Task: estimate the DFT (r2SCAN) result for MgZn4S3Se2 [R3m].
Answer: lowest optical phonon at the zone centre (negative if imaginary) 40.75 cm⁻¹, mean lattice thermal conductivity at 300 K 11.74 W/(m K), lattice thermal conductivity across the c axis at 300 K 13.28 W/(m K) and mean lattice thermal conductivity at 300 K with a single isotope of each element 12.41 W/(m K)

Q: What does DFT (r2SCAN) give for Ca2SSe [R-3m] (remark: without LO-TO splitting)?
A: The highest zone-center phonon is 268 cm⁻¹.

Q: What does hybrid DFT (HSE06) give for Ca1 Sr1 Zn1 [P4/nmm, No. 129] (remark: without LO-TO splitting)?
A: The highest zone-center phonon is 207 cm⁻¹.

Task: estimate the DFT (r2SCAN) result for Hf1 Mo1 Nb2 O6 [R3, No. 146].
Answer: density 7.774 g/cm³, mean distance to the nearest neighbour 2.091 Å and mean distance from the Nb site to its 6 nearest neighbours 2.144 Å

Task: estimate the AM05 result for Si8 Ta1 W3 [P4/mmm, No. 123].
Answer: density of states within about 0.4 eV of the Fermi level 0.183 states/eV per atom

Q: What does SCAN+rVV10 give for P1 Se1 Y1 Zr1 [R3m, No. 160]?
A: The formation energy is -1.7 eV per atom.

Task: estimate the vdW-DF-C09 result for Br1 Cl2 O1 Ta1 [C2/m, No. 12].
Answer: lowest optical phonon at the zone centre (negative if imaginary) 41.98 cm⁻¹

Task: estimate the DFT-PBEsol result for Al1 Li1 S2 [R-3m, No. 166].
Answer: volume 19 Å³ per atom

Task: estimate the HSE12s result for Sn3Si6C [Imm2] (+3% biaxial strain in the (001) plane).
Answer: volume 22 Å³ per atom

Task: estimate the hybrid DFT (HSE06) result for Ag1 Eu1 F1 Se1 [P4/nmm, No. 129] (+2% uniaxial deformation along [110]) (remark: doubtful).
Answer: theoretical band gap 1.3 eV
As measured, unstrained Ag1 Eu1 F1 Se1 (P4/nmm) has a band gap of 2.11 eV (powder, diffuse reflectance spectroscopy).

Q: What does SevenNet-0+D3(BJ) (machine-learned potential) give for Cu2 O2 Sc1 Te2 Y1 [P4mm, No. 99] (remark: without LO-TO splitting)?
A: The highest zone-center phonon is 458 cm⁻¹.

Q: What does mBEEF give for Fe3 Ir1 Sc2 [R-3m, No. 166]?
A: The density of states within about 0.2 eV of the Fermi level is 0.531 states/eV per atom, the spin polarisation near the Fermi level is -9.31 % and the largest spin moment on one atom is 2.479 μB.

Task: estimate the rMS-RPBEl result for Ba4PoTe3 [Pm-3m].
Answer: formation energy -1.8 eV per atom

Task: estimate the PET-OMat-S (machine-learned potential) result for Fe1 Ir2 Mn1 [I-4m2, No. 119].
Answer: volume 13 Å³ per atom

Task: estimate the r²SCAN+rVV10 result for Hf1 Pt2 Se5 Te1 [P3m1, No. 156] (ε_biax = -2.4% in the (0001) plane, all other strains zero).
Answer: density of states within about 0.2 eV of the Fermi level 0.085 states/eV per atom

Q: What does PET-OMat-S (machine-learned potential) give for Zn2Cd2Se3Te [Pm]?
A: The volume is 28 Å³ per atom.

Task: estimate the DFT-PBEsol result for orthorhombic LaGaO3 [Pnma] (+0.75% biaxial strain in the (001) plane).
Answer: volume 12 Å³ per atom
Experimentally, unstrained LaGaO3 (Pnma) has a volume of 11.74 Å³/atom (diffraction).

Task: estimate the DFT-PBEsol result for ordered Rb0.5K0.5PF4 [C2, No. 5].
Answer: static dielectric constant 7

Task: estimate the mBEEF result for Hf2 Mg1 N1 [Cmcm, No. 63] (remark: doubtful: it includes the strain energy of another functional's geometry).
Answer: formation energy -0.9 eV per atom

Task: estimate the TPSS result for ordered In0.75Ga0.25P [P-43m, No. 215].
Answer: theoretical band gap 0.9 eV
As measured, In0.75Ga0.25P (P63mc) has a band gap of 1.6 eV (nanostructure, 10 K, photoluminescence assigned to band-to-band emission).

Q: What does PET-MAD-S 1.6 (machine-learned potential) give for Cr1 Ti2 [Cmcm, No. 63] (-2.4% uniaxial deformation along [010]) (remark: without LO-TO splitting)?
A: The highest zone-center phonon is 276 cm⁻¹.

Task: estimate the DFT (r2SCAN) result for C1 O3 Sr1 [R3m, No. 160] (+1.5% uniaxial deformation along [0001]).
Answer: theoretical band gap 5.0 eV

Task: estimate the Stillinger-Weber (force field) result for Zn4S3Se [Pmm2].
Answer: lowest optical phonon at the zone centre (negative if imaginary) 82.89 cm⁻¹

Task: estimate the hybrid DFT (HSE06) result for SrAg2O2 [P-3m1] (remark: doubtful).
Answer: theoretical smallest direct gap 0.793 eV

Q: What does hybrid DFT (HSE06) give for Cu1 Pt4 [I4/m, No. 87] (biaxial ε_∥ = -1.6%, (001) plane) (remark: without LO-TO splitting)?
A: The highest zone-center phonon is 192 cm⁻¹.

Task: estimate the DFT (r2SCAN) result for In5P2As3 [Imm2].
Answer: density 5.224 g/cm³, mean distance to the nearest neighbour 2.586 Å, lattice constant a 4.263 Å, lattice constant b 21.31 Å, lattice constant c 6.024 Å and mean distance from the In site to its 4 nearest neighbours 2.610 Å

Task: estimate the r²SCAN+SOC result for Cl4 Cs1 Cu2 Tl1 [I222, No. 23].
Answer: formation energy -1.1 eV per atom

Q: What does DFT (r2SCAN) give for Cu1 Ge1 P2 [I-42d, No. 122] (biaxial ε_∥ = +1%, (001) plane)?
A: The strain normal to the (001) plane is -1.210 %.

Q: What does hybrid DFT (HSE06) give for Ir5 Mo1 [Cmmm, No. 65]?
A: The bulk modulus is 380 GPa.

Task: estimate the hybrid DFT (HSE06) result for Al1 Ga1 In1 P3 [C2221, No. 20] (using the InGaAlAs3 cell parameters).
Answer: theoretical smallest direct gap 1.770 eV

Q: What does hybrid DFT (HSE06) give for YScCTe [P-6m2]?
A: The volume is 20 Å³ per atom.

Task: estimate the PET-OMat-S (machine-learned potential) result for Al1 B7 N4 P4 [P3m1, No. 156].
Answer: bulk modulus 196 GPa